Computed values

- CsCuPdF6 [C2/c]: r2SCAN net magnetic moment 0.00 μB per atom
- wurtzite-derived Zn2SbN3: HSE06 net magnetic moment 0.00 μB per atom
- cubic NiPtAl2 [Fm-3m]: PBE net magnetic moment 0.00 μB per atom
- cubic Cs3CoI5 [Fm-3m]: PBE net magnetic moment 0.00 μB per atom
- trigonal BaPb2Cl6 [P3]: r2SCAN+rVV10 net magnetic moment 0.00 μB per atom
- monoclinic AgZnVO4 [Cc]: r2SCAN net magnetic moment 0.00 μB per atom
- orthorhombic CeCo3P2 [Pmm2]: r2SCAN (remark: the magnetic order is undecided) net magnetic moment 0.26 μB per atom
- monoclinic SrFeO3 [C2/m]: r2SCAN net magnetic moment 0.00 μB per atom [measured: SrFeO3 (Pm-3m): saturation moment per atom 0.7 μB (in a saturating field, 4 K, pulsed-field magnetization along [111])]
- cubic Ba2FeUO6 [Fm-3m]: r2SCAN+U net magnetic moment 0.60 μB per atom
- HgTiO3 [R-3c]: HSE06 net magnetic moment 0.00 μB per atom
- Co2O3 [Pm]: r2SCAN+U net magnetic moment 0.00 μB per atom
- orthorhombic NpNiB4 [Cmmm]: r2SCAN (remark: the magnetic order is undecided) net magnetic moment 0.00 μB per atom
- tetragonal Co2(PO4)F [I41/amd]: r2SCAN+U+rVV10 net magnetic moment 0.00 μB per atom
- cubic Rb2KMoF6 [Fm-3m]: r2SCAN+U (remark: the magnetic order is undecided) net magnetic moment 0.30 μB per atom
- tetragonal LuFe2Co2 [I4/mmm]: PBE net magnetic moment 1.43 μB per atom
- KNiPt3O8 [R-3m]: r2SCAN+U net magnetic moment 0.08 μB per atom
- MnFeSc2O6 [Pc]: r2SCAN net magnetic moment 0.00 μB per atom
- rhombohedral MnPtO3 [R3c]: r2SCAN net magnetic moment 0.00 μB per atom
- rhombohedral LiReO4 [R3m]: PBE net magnetic moment 0.00 μB per atom
- CsMoCl3 [C2/c]: r2SCAN+U net magnetic moment 0.00 μB per atom
- monoclinic TlFeTe2 [C2/m]: r2SCAN+rVV10 net magnetic moment 0.00 μB per atom
- tetragonal CaFeO2 [I41/amd]: r2SCAN+U (remark: the magnetic order is undecided) net magnetic moment 1.00 μB per atom
- cubic Ni2CuGa [Fm-3m]: r2SCAN net magnetic moment 0.00 μB per atom
- monoclinic KCo4O8 [P21/m]: HSE06 net magnetic moment 0.00 μB per atom
- monoclinic ordered K0.4Na1.6O [C2/m]: r2SCAN net magnetic moment 0.00 μB per atom
- stillwellite-type LaSiBO5 [P3121]: r2SCAN net magnetic moment 0.00 μB per atom
- rhombohedral Al3RhO6 [R-3]: r2SCAN net magnetic moment 0.00 μB per atom
- K12Fe24O41 [P2/m]: r2SCAN+U (remark: the magnetic order is undecided) net magnetic moment 0.23 μB per atom
- trigonal CsLuCd2Te4 [P3m1]: r2SCAN net magnetic moment 0.00 μB per atom
- α-Sr2CrO4 [I4/mmm]: r2SCAN+U+rVV10 net magnetic moment 0.00 μB per atom
- monoclinic NaBe2(BO3)F2 [C2]: r2SCAN+rVV10 net magnetic moment 0.00 μB per atom
- spinel FeCr2S4 [Fd-3m]: PBE net magnetic moment 0.29 μB per atom [measured: saturation moment per atom 0.227 μB (spinel)]